Calculations on strontium manganese oxide (SrMnO₃) [C2/c] with r²SCAN+U yield a net magnetic moment of 0.00 μB per atom.
Calculations on platinum boride (Pt₉B) [R3m] with GGA-PBE yield a net magnetic moment of 0.00 μB per atom.
With r²SCAN, we obtain for Gd₂LuH₃S₃ [P6̄m2] a volume of 15.2 Å³ per atom.
With r²SCAN+rVV10, we obtain for thallium lead bismuth oxide (TlPb₂BiO₄) [P4/nmm] a formation energy of -1.11 eV per atom.
Calculations on FeNiAl₂ intermetallic [Fm3̄m] with r²SCAN yield a largest atomic moment of 1.50 μB, a magnetisation of 0.00 T, a size of the spin polarisation at Fermi level of 0.0 % and a lead of parallel spins over the best other order of -107 meV per magnetic atom.
Measurements on BaCu2GeS4 (P3121) find a band gap of 2.49 eV (UV-vis diffuse reflectance). Calculations on BaCu₂GeS₄ [I4̄2m] with HSE yield a calculated band gap of 1.95 eV.
With r²SCAN, we obtain for chromium vanadium nitride (CrVN₂) [P4/mmm] a volume of 8.9 Å³ per atom.
Calculations on TaRhSn [P63/mmc] with r²SCAN+rVV10 yield a density of 13.09 g/cm³, an energy above competing phases of 203 meV/atom, a cohesive energy of 6.14 eV/atom and a states at Fermi level of 0.61 per eV per atom.
Calculations on yttrium silver selenide (YAgSe₂) [I4₁/amd] (element: Ag) with PBEsol, harmonic yield a lowest optical phonon at Γ (negative if imaginary) by PBEsol of -42 cm⁻¹, a highest phonon at Γ without the LO shift by PBEsol of 193 cm⁻¹, a lowest phonon among the waves that double the cell (negative if imaginary) by PBEsol of -47 cm⁻¹, a most imaginary phonon (negative, or 0 if there is none) by PBEsol of -47 cm⁻¹ and a top of the phonon spectrum by PBEsol of 234 cm⁻¹.
Calculations on ordered Mg₀.₄Cd₀.₆S [R3m] with r²SCAN+rVV10 yield a volume of 24.0 Å³ per atom.
Calculations on calcium aluminum oxide (CaAl₂O₄) [P2/m] with r²SCAN yield a bulk modulus of 155 GPa.
With r²SCAN, we obtain for Na₂GdO₂(O₂) [Pmmm] a formation energy of -1.86 eV per atom.
With r²SCAN+rVV10, we obtain for lithium copper tantalum selenide (Li₂CuTaSe₄) [Pma2] a net magnetic moment of 0.00 μB per atom.
Calculations on HfNi₃ intermetallic [Pm3̄m] with r²SCAN yield a volume of 12.6 Å³ per atom.
Calculations on Ti₃ZnGa₂Al₄ intermetallic [Cmmm] with r²SCAN yield a density of 4.97 g/cm³, an energy above competing phases of 8 meV/atom, a cohesive energy of 4.01 eV/atom and a states at Fermi level of 0.37 per eV per atom.
With r²SCAN+rVV10, we obtain for calcium palladium antimonide (Ca₂PdSb) [Cmcm] (without spin polarization) a density of 4.29 g/cm³, a cohesive energy of 3.66 eV/atom and a states at Fermi level of 0.394 per eV per atom.